Task: estimate the PBE+U result for Sr2CoSbO6 (C2/m).
Answer: maximum site-projected spin moment 3.060 Bohr magnetons

Q: What does LDA+U give for ScBi2FeO6 (R3) (+4.5% shear strain between [11-20] and [0001]) (remark: not the ground state)?
A: The maximum site-projected spin moment is 4.071 Bohr magnetons.

Q: What does PBE+U give for RbNiRe2O8 (P-3)?
A: The maximum site-projected spin moment is 1.720 Bohr magnetons.

Q: What does LDA+U give for Li3CuF6 (R-3)?
A: The maximum site-projected spin moment is 1.137 Bohr magnetons.

Q: What does PBEsol give for O3-NaCrO2 (R-3m) (at 5 GPa)?
A: The maximum site-projected spin moment is 2.436 Bohr magnetons.

Experimentally, CeP (Fm-3m) has an ordered moment of 0.8 μB (for Ce).
Q: What does PBE+D3 give for NaCl-type CeP?
A: The maximum site-projected spin moment is 0.395 Bohr magnetons.

Task: estimate the PBE+U result for SbNi6PO12 (F-43m).
Answer: maximum site-projected spin moment 1.680 Bohr magnetons

Task: estimate the mBJ result for NiZrO3 (R3c).
Answer: maximum site-projected spin moment 1.761 Bohr magnetons

Task: estimate the PBEsol result for Y2NiTiO6 (P4/mmm) (remark: not the ground state; doubtful).
Answer: maximum site-projected spin moment 0.421 Bohr magnetons

Q: What does PBE give for MoOS (F-43m) (+5.4% shear strain between [001] and [110])?
A: The maximum site-projected spin moment is 1.763 Bohr magnetons, the energy relative to the unstrained structure is 1.379 meV atom⁻¹ and the shear component of the stress tensor is 0.512 GPa.

Task: estimate the PBE+U result for Sr3Ni2WO9 (P-3m1).
Answer: maximum site-projected spin moment 1.570 Bohr magnetons

Q: What does TPSS give for CrSeO4 (C2/c) (on the lattice of PdSeO4)?
A: The maximum site-projected spin moment is 3.518 Bohr magnetons.

Q: What does r2SCAN give for MgMn2V2O8 (Amm2)?
A: The maximum site-projected spin moment is 4.490 Bohr magnetons.

Q: What does PBE+U give for Na2InCrO4 (C2/m)?
A: The maximum site-projected spin moment is 2.875 Bohr magnetons.

When unstrained CoCl2 (rhombohedral, R-3m) is measured, the ordered moment is 3.1 μB (for Co, neutron diffraction).
Q: What does r2SCAN+rVV10 give for CdCl2-type CoCl2 (R-3m) (+0.8% uniaxial strain along [11-20])?
A: The maximum site-projected spin moment is 2.617 Bohr magnetons.

Task: estimate the PBEsol result for CdMnSSe (Cm).
Answer: maximum site-projected spin moment 4.100 Bohr magnetons

In the lab, unstrained NaFeO2 (β, Pna21) shows an ordered moment of 4.2 μB (for Fe, 290 K).
Task: estimate the LDA+U result for NaFeO2 (C2/m) (+1% biaxial strain in the (100) plane).
Answer: maximum site-projected spin moment 4.149 Bohr magnetons

Q: What does PBEsol give for GdGaAl2O6 (Cm)?
A: The maximum site-projected spin moment is 6.675 Bohr magnetons.

Task: estimate the PBE+U result for Na2Ti7Mn2O19 (C2/m).
Answer: maximum site-projected spin moment 3.060 Bohr magnetons

Q: What does HSE06 give for Li2Mn3NbO8 (C2/m)?
A: The maximum site-projected spin moment is 3.766 Bohr magnetons.

When BiMnO3 (monoclinic perovskite, C2) is measured, the ordered moment is 3.2 μB (for Mn, 20 K, neutron powder diffraction).
Q: What does r2SCAN give for BiMnO3 (R3) (remark: not the ground state; doubtful: the cells may differ in a second way, such as a distortion that only some of them made, so their differences needn't come from the stated change)?
A: The maximum site-projected spin moment is 3.960 Bohr magnetons.

Task: estimate the r2SCAN result for Fe2ZrWO8 (Amm2) (remark: not the ground state).
Answer: maximum site-projected spin moment 3.745 Bohr magnetons

Q: What does mBJ give for HgV2P4O14 (P-1) (-3% biaxial strain in the (010) plane, other dimensions held)?
A: The maximum site-projected spin moment is 1.781 Bohr magnetons.

Measurements on RbVBr3 (P63/mmc) find an ordered moment of 1.5 μB (hexagonal, for V, extrapolated to 0 K).
Q: What does LDA give for RbVBr3 (P63/mmc)?
A: The maximum site-projected spin moment is 2.473 Bohr magnetons.